Computed values

| compound | space group | theory | volume [Å³/atom] | experiment |
|---|---|---|---|---|
| NaTl-type LiZn | Fd-3m, #227 | DFT-LDA | 13 | volume = 15.14 Å³/atom (diffraction) |